With WC, we obtain for Cd₄S₂TeSe (Amm2) (remark: doubtful: the gap is so narrow that the bands may be crossed or inverted) a calculated band gap of 0.08 eV.
Calculations on Cs2CuInI6 (Fm-3m) with r²SCAN+SOC yield a calculated band gap of 0.00 eV.
Calculations on Ni2N2O7 (C2/m) with PBE+U yield a largest spin moment on one atom of 1.800 μB.
Calculations on Pb₂SSe (Pmm2) with PBEsol yield a formation energy of -0.54 eV per atom.
With PBE, we obtain for Sn₃C₂Ge (P3m1) a density of states within about 0.4 eV of the Fermi level of 0.193 states/eV per atom.
With rev-vdW-DF2, we obtain for Sc₂Ge₂S₅ (P-3m1) a hole mass (harmonic mean over directions) of 0.543 m_e.
Calculations on CsLuMn₂O₆ (P-6m2) with PBE yield a lattice constant a of 5.579 Å, a lattice constant c of 4.868 Å, a density of 6.501 g/cm³, a mean distance to the nearest neighbour of 2.089 Å, a shortest distance from O to its first shell of neighbours of 1.908 Å and a longest distance from O to its first shell of neighbours of 1.922 Å.
Calculations on Pr₂CN₂O₂ (P-3m1) (+1.5% uniaxial strain along [11-20], other dimensions held) with PBEsol yield a net magnetic moment of 0.57 μB per atom.
Calculations on a two-dimensional structure of MoSeTe (+1% biaxial strain in its plane) with LDA yield a calculated band gap of 1.20 eV.
With rev-vdW-DF2, we obtain for TaVO₅ (P2₁/m) a calculated band gap of 1.79 eV.
Calculations on a two-dimensional structure of PdPtSe₂S₂ (+2.25% uniaxial strain along a shortest lattice vector, other dimensions held) with SCAN yield an electron affinity of 4.24 eV.
Calculations on A15 Mo₃Ga (-1% biaxial strain in the (001) plane) with PBE yield a volume of 15.1 Å³ per atom. When unstrained Mo3Ga (Pm-3n) is measured, the volume is 15.06 Å³/atom (30 K, diffraction).
Calculations on Pb₂SiC (P-6m2) with rev-vdW-DF2 (remark: doubtful: it relaxed to a cell whose proportions differ from the given one's by over 8%) yield a lowest optical phonon at the zone centre (negative if imaginary) of -201.8 cm⁻¹.
Calculations on HfCoGe₂Si₂ (R3m) (-3% biaxial strain in the (11-20) plane, other dimensions held) with PET-MAD-S 1.6 (machine-learned potential) yield an energy relative to the unstrained cell of 30.95 meV/atom and a mean in-plane stress, positive in tension of -10.96 GPa.
Calculations on CaFeOS (Cmc2₁) (at 4 GPa) with MACE-MPA-0 (machine-learned potential) (remark: doubtful: it relaxed to a cell whose proportions differ from the given one's by over 8%) yield a volume of 17.2 Å³ per atom. Measurements on CaFeOS (P63mc) at ambient pressure find a volume of 17.29 Å³/atom (293 K, diffraction).
With vdW-DF-C09, we obtain for SnSe (Cmcm) (-1% uniaxial strain along [100]) (remark: doubtful: the gap is so narrow that the bands may be inverted) a mean electron effective mass of 0.19 electron masses.
With WC, we obtain for CdZrN₂ (R-3m) a formation energy of -1.04 eV per atom.
With PBE, we obtain for Ba₂TiSnO₆ (Pmm2) (+0.75% biaxial strain in the (001) plane) a lattice constant a of 4.129 Å, a lattice constant b of 8.201 Å, a lattice constant c of 4.152 Å, a density of 6.345 g/cm³, a mean distance to the nearest neighbour of 2.153 Å and a shortest distance from Ti to its first shell of neighbours of 1.817 Å.
Calculations on BiNbO4 (Cmmm) with r2SCAN yield a density of 7.161 g/cm³, a mean distance to the nearest neighbour of 2.040 Å, a lattice constant a of 7.180 Å, a lattice constant b of 7.290 Å, a lattice constant c of 3.242 Å and a mean distance from the Nb site to its 6 nearest neighbours of 2.017 Å. In the lab, BiNbO4 (phase not stated) shows a density of 7.297 g/cm³ (from XRD lattice parameters).
Calculations on FeCoPtNi (Pmmm) (+2.4% biaxial strain in the (010) plane) with PET-OMat-S (machine-learned potential) yield a volume of 12.6 Å³ per atom.
Calculations on zincblende CdS (F-43m) (+1.5% biaxial strain in the (110) plane, other dimensions held) with PBE yield a hole mass (harmonic mean over directions) of 0.295 m_e. Experiment gives unstrained CdS (wurtzite, P63mc) a hole mass of 0.8 m_e.
Calculations on a two-dimensional structure of In₃GaS₄ (+0.5% biaxial strain in its plane) with PBE+D3 yield a mean electron effective mass of 0.24 electron masses.
Calculations on Ag (Fm-3m) with PBE yield a volume of 17.9 Å³ per atom. In the lab, it shows a volume of 17.05 Å³/atom (293 K, diffraction).
With GW (G0W0 from LDA), we obtain for WMoS₄ (P-6m2) (-1.5% biaxial strain in the (0001) plane) a calculated band gap of 1.31 eV. Measurements on unstrained WMoS4 (alloy, P63/mmc) find a band gap of 1.4 eV (photoluminescence at ambient conditions).